## Cd<sub>2</sub>TiSe<sub>2</sub>S<sub>2</sub> [#42], in the Cd<sub>2</sub>SnSe<sub>2</sub>S<sub>2</sub> lattice
PBEsol results
static dielectric constant κ: 13.2

## YWN<sub>3</sub> [#161], uniaxial strain ε = -3% along [11-20]
r2SCAN results
remark: doubtful: two programs disagree under PBEsol
static dielectric constant κ: 74.1

## CsRb2KS2 [P-4m2], +3.6% uniaxial strain along [100], other dimensions held
PBEsol results
static dielectric constant κ: 7.1

## β-beryllia, uniaxial strain ε = +1.5% along [100]
LDA results
static dielectric constant κ: 6.8
observed: unstrained BeO (P63mc): static permittivity = 6.6 (at 10 GHz)

## Ga<sub>5</sub>AlN<sub>6</sub> [#65], biaxial ε<sub>∥</sub> = -2%, (001) plane
PBEsol results
static dielectric constant κ: 68.5

## Na<sub>3</sub>LiBe<sub>2</sub>S<sub>4</sub> [#8]
PBEsol results
static dielectric constant κ: 12.1

## bismuth metasilicate (Bi<sub>2</sub>SiO<sub>5</sub>) [#36], biaxial ε<sub>∥</sub> = -1.5%, (100) plane
r2SCAN results
static dielectric constant κ: 34.8
observed: unstrained Bi2SiO5 (orthorhombic, Cmc21): static permittivity = 30

## NaBeP [#129]
PBEsol results
static dielectric constant κ: 12.6

## BeInAlSe4 [I-4]
PBEsol results
static dielectric constant κ: 10.1

## α-rhombohedral boron, biaxial ε<sub>∥</sub> = -1.2%, (0001) plane
r2SCAN results
static dielectric constant κ: 9.2
observed: unstrained B (phase not stated): static permittivity = 12 (at radio frequencies, approximate)

## MgHg<sub>2</sub>S<sub>3</sub> [#36]
PBEsol results
remark: doubtful
static dielectric constant κ: 13.7

## SrCaNBr [#164]
PBEsol results
static dielectric constant κ: 14.8

## BaAlInSe<sub>2</sub>Te<sub>2</sub> [#40]
PBEsol results
static dielectric constant κ: 11.6

## alpha-AlF3 [R-3c]
PBEsol results
static dielectric constant κ: 4.8
observed: static permittivity = 6

## Al<sub>2</sub>HfO<sub>5</sub> [#63]
r²SCAN+D3(BJ) results
static dielectric constant κ: 40.7

## Sc<sub>4</sub>GeO<sub>8</sub> [#12]
PBEsol results
static dielectric constant κ: 15.6

## Ba4SbTe2I [I4/mmm]
r²SCAN+D3(BJ) results
remark: doubtful
static dielectric constant κ: 12.3

## Cs2Ag2TiSe4 [C222]
r2SCAN results
static dielectric constant κ: 8.8

## ordered Mg<sub>0.5</sub>Cd<sub>0.5</sub>Te [#8]
r2SCAN results
static dielectric constant κ: 8.8

## yttrium orthoaluminate (YAlO<sub>3</sub>) [#185]
PBEsol results
static dielectric constant κ: 11.9
observed: YAlO3 (Pnma): static permittivity = 16 (298 K)

## NaBiZr<sub>2</sub>O<sub>6</sub> [#146]
r²SCAN+D3(BJ)-ATM results
static dielectric constant κ: 33.3

## NH<sub>4</sub>At [#215]
r2SCAN results
static dielectric constant κ: 7.8

## Sr<sub>2</sub>RuH<sub>6</sub> [#225]
r2SCAN results
static dielectric constant κ: 9.8

## ordered Hf<sub>0.75</sub>Ti<sub>0.25</sub>O<sub>2</sub> [#71], in the Hf<sub>3</sub>SiO<sub>8</sub> lattice
PBEsol results
remark: doubtful: two programs disagree under PBEsol
static dielectric constant κ: 39.9

## Cs2ZnSn [Cmcm]
PBEsol results
remark: doubtful
static dielectric constant κ: 15.4

## NaBi2TaO6 [R3], -1.5% biaxial strain in the (10-10) plane
r2SCAN results
static dielectric constant κ: 30.0

## Mg<sub>2</sub>CdZnO<sub>4</sub> [#115], uniaxial strain ε = -0.5% along [001]
r2SCAN results
static dielectric constant κ: 7.5

## YLuPSbO<sub>8</sub> [#119]
PBEsol results
static dielectric constant κ: 14.3

## Rb<sub>2</sub>CaThO<sub>4</sub> [#10], biaxial ε<sub>∥</sub> = +3.6%, (010) plane
PBEsol results
static dielectric constant κ: 19.2

## Mg2TaN3 [C2/m]
PBEsol results
static dielectric constant κ: 53.6

## Rb2TlInO4 [P2/m], +1% biaxial strain in the (010) plane
PBEsol results
static dielectric constant κ: 13.4

## lead sesquioxide (Pb<sub>2</sub>O<sub>3</sub>) [#148]
PBEsol results
static dielectric constant κ: 19.0
observed: Pb2O3 (P21/c): static permittivity = 15 (powder, 300 K, dielectric measurement)